Simulation summary

VPt$_{2}$ (space group I4/mmm, No. 139); DFT-HSE06; lowest optical phonon frequency at Γ (imaginary shown as negative) 117.7 cm⁻¹
LuScV$_{2}$O$_{8}$ (space group I-4, No. 82); DFT-PBEsol; G$_{VRH}$ 55.59 GPa; polycrystalline Young's modulus (Hill) 150.1 GPa; maximum phonon frequency at Γ (simulation cell) 823.7 cm⁻¹; LuVO$_{4}$–ScVO$_{4}$ mixing energy (I41/a endmembers as reference) 5.741 meV atom⁻¹; ν (Hill average) 0.350; longitudinal wave velocity of the polycrystalline aggregate 6.442 km/s
Mg$_{2}$HgZnS$_{4}$ (space group P3m1, No. 156); DFT-r2SCAN; a-axis length 3.995 angstrom; unit-cell edge length c 13.12 angstrom; ρ$_{calc}$ 4.055 g/cm3; average nearest-neighbor distance ⟨d$_{NN}$⟩ 2.424 angstrom; minimum first-shell coordination distance d$_{min}$ of Hg 2.536 angstrom; longest Hg bond length in the first coordination shell 2.538 angstrom
ScTaN$_{2}$O (space group Ima2, No. 46); SevenNet-0 (machine-learned potential) (remark: doubtful); volume 11.9 A^3/atom
AuSiAs (space group R3m, No. 160); DFT-r2SCAN; CBM effective mass 0.18 m_e
orthorhombic tridymite (SiO2) (space group C2221); HISS; calculated lowest direct bandgap 8.405 eV [lab value: SiO2 (P42/mnm): optical gap = 8.75 eV (single crystal, 290 K, optical absorption threshold)]
HgZnSe2 (space group I-42d); r²SCAN50; volume 25.3 A^3/atom
Pt3TeSSe4 (space group Cm); HSE06+D3(BJ) (remark: doubtful: it includes the strain energy of another functional's geometry); Pt$_{3}$S$_{2}$Se$_{4}$–Pt$_{3}$Te$_{2}$Se$_{4}$ mixing energy (Cm endmembers as reference) 13.19 meV atom⁻¹
Ga$_{3}$PAsSb (space group P3m1, No. 156), at the lattice parameters of In$_{3}$PAsSb; DFT-PBEsol (remark: without LO-TO splitting); highest optical phonon frequency at Γ 280 cm⁻¹
Ni$_{2}$PdSe$_{4}$ (space group Cmmm, No. 65); r²SCAN+rVV10; volume 17.7 A^3/atom
W$_{8}$Al$_{3}$C (space group P422, No. 89); DFT-HSE06; near-Fermi-level density of states (DOS, window half-width ≈ 0.4 eV) 0.426 states/eV per atom
CsMgAuSe2 (space group Cmme); DFT-PBEsol; θ$_{D}$ from elastic constants 140.6 K